DFT results

Q: What does DFT (PBEsol) give for monoclinic La4N3H3 [P2/m]?
A: The volume is 16.7 Å³/atom.

Q: What does DFT (PBE) give for cubic HfGeO4 (hafnium germanate) [F-43m] (remark: doubtful)?
A: The volume is 25.7 Å³/atom.
Experiment gives HfGeO4 (I41/a) a volume of 10.34 Å³/atom (diffraction).

Q: What does PET-MAD-S 1.6 (machine-learned potential) give for monoclinic strontium chromate(VI)?
A: The volume is 14.3 Å³/atom.
In experiments on it, the volume is 14.26 Å³/atom (diffraction).

Task: estimate the DFT (PBE) result for cubic Mn (elemental manganese) [Fm-3m] (remark: doubtful).
Answer: volume 10.8 Å³/atom
In the lab, Mn (I-43m) shows a volume of 12.21 Å³/atom (298 K, diffraction).

Task: estimate the DFT (PBEsol) result for tetragonal InTe (indium(II) telluride) [I4/mcm].
Answer: volume 30.2 Å³/atom
In the lab, InTe (Fm-3m) shows a volume of 29.22 Å³/atom (diffraction).

Q: What does PET-OMat-S (machine-learned potential) give for hexagonal close-packed aluminium?
A: The volume is 16.5 Å³/atom.
Measurements on Al (Fm-3m) find a volume of 16.60 Å³/atom (diffraction).

Q: What does DFT (LDA) give for monoclinic Hg3ZnSe2S2 [Pm]?
A: The volume is 24.8 Å³/atom.

Q: What does DFT (LDA) give for tetragonal V2ON [P4/mmm]?
A: The volume is 8.4 Å³/atom.

Q: What does PET-OMat-S (machine-learned potential) give for orthorhombic In2Sc2Se3Te3 [Imm2]?
A: The volume is 29.6 Å³/atom.

Q: What does PET-OMAD-S+D3(BJ) (machine-learned potential) give for trigonal In3GaTeSe3 [P3m1]?
A: The volume is 27.6 Å³/atom.

Task: estimate the optB88-vdW result for NbWS4 [Cm].
Answer: volume 18.8 Å³/atom

Task: estimate the DFT (PBE) result for HfZrGe2O8 [I-4].
Answer: volume 10.7 Å³/atom

Task: estimate the DFT (PBE) result for tetrataenite (NiFe).
Answer: volume 11.3 Å³/atom
In experiments on it, the volume is 11.49 Å³/atom (diffraction).

Q: What does revPBE give for orthorhombic PdSn4 [Ccce]?
A: The volume is 25.9 Å³/atom.
Measurements on it find a volume of 23.55 Å³/atom (diffraction).

Q: What does SevenNet-0 (machine-learned potential) give for cubic ordered Ca0.75Sr0.25 [Pm-3m]?
A: The volume is 45.2 Å³/atom.

Q: What does PET-OMat-S (machine-learned potential) give for GeSiO4 [C2221]?
A: The volume is 15.3 Å³/atom.

Q: What does DFT (PBEsol) give for tetragonal SrYCoO4 [I4mm]?
A: The volume is 11.6 Å³/atom.

Q: What does MACE-MPA-0 (machine-learned potential) give for tetragonal MnFePtCo [P4mm] (remark: doubtful: it relaxed to a cell whose proportions differ from the given one's by over 8%)?
A: The volume is 13.2 Å³/atom.

Q: What does DFT (r2SCAN) give for triclinic ordered BaSe0.75S1.25 [P1]?
A: The volume is 31.3 Å³/atom.

Task: estimate the PET-OMAD-S (machine-learned potential) result for diamond cubic elemental tin.
Answer: volume 34.8 Å³/atom
In the lab, Sn (Fd-3m) shows a volume of 34.19 Å³/atom (diffraction).

Task: estimate the DFT (PBEsol) result for rhombohedral TiSnSi8C10 [R3m].
Answer: volume 11.1 Å³/atom

Task: estimate the RPBE result for cubic K2SbNbO6 [Fm-3m].
Answer: volume 13.5 Å³/atom

Task: estimate the PBE+D3(BJ) result for cubic cadmium monosulfide [F-43m].
Answer: volume 24.9 Å³/atom
When it is measured, the volume is 24.81 Å³/atom (diffraction).

Task: estimate the DFT (PBEsol) result for ZrTiO4 [C2/m].
Answer: volume 12.7 Å³/atom

Task: estimate the DFT (PBEsol) result for cubic CoFe2O4 (cobalt ferrite) [Fd-3m].
Answer: volume 9.2 Å³/atom

Task: estimate the PET-OMat-S+D3(BJ) (machine-learned potential) result for orthorhombic ordered Ta0.5Nb0.5P [Imm2].
Answer: volume 15.6 Å³/atom

Q: What does DFT (PBEsol) give for PdSn [Pnma]?
A: The volume is 19.0 Å³/atom.
Measurements on it find a volume of 18.74 Å³/atom (diffraction).

Q: What does DFT (PBEsol) give for tetragonal Zr2Co2BiSb [P-4m2]?
A: The volume is 18.7 Å³/atom.

Task: estimate the DFT (r2SCAN) result for normal spinel magnesium orthostannate.
Answer: volume 11.2 Å³/atom

Task: estimate the MACE-MPA-0 (machine-learned potential) result for Co2Ni2Cu [R-3m].
Answer: volume 11.1 Å³/atom

Task: estimate the PET-OMat-S (machine-learned potential) result for Ti8Mn4Be3Os [Pm-3m].
Answer: volume 13.3 Å³/atom

Task: estimate the SevenNet-l3i5 (machine-learned potential) result for monoclinic InGa2P2As [Cm].
Answer: volume 23.6 Å³/atom